DFT results

1T-PtS2 (P-3m1), -3% biaxial strain in the (10-10) plane by rVV10 (remark: without LO-TO splitting) => highest-frequency Γ mode without LO–TO splitting 328 cm⁻¹ [expt.: PtS2 (P-3m1): highest zone-centre phonon = 343 cm⁻¹ (film, Raman)]